According to rVV10, ordered Sn<sub>0.5</sub>Ge<sub>0.5</sub>Se<sub>0.5</sub>Te<sub>0.5</sub> [P2<sub>1</sub>/m, no. 11] ([010] axis strained uniaxially by -1%) has a V/N of 29.8 Å³ per atom.

At the PET-OMat-S+D3(BJ) (machine-learned potential) level, HfZrSnSe<sub>6</sub> [P312, no. 149] (biaxially strained by -1% in the (0001) plane) shows a V/N of 24.6 Å³ per atom.

According to HSE06, YNbO<sub>4</sub> [P2/c, no. 13] ([100] axis strained uniaxially by -1.2%) has a V/N of 12.1 Å³ per atom. When unstrained YNbO4 (C2/c) is measured, the volume is 12.22 Å³/atom (diffraction).

At the r2SCAN+SOC level, BaYPd<sub>2</sub>Ga<sub>2</sub> [P-3m1, no. 164] shows a V/N of 23.5 Å³ per atom.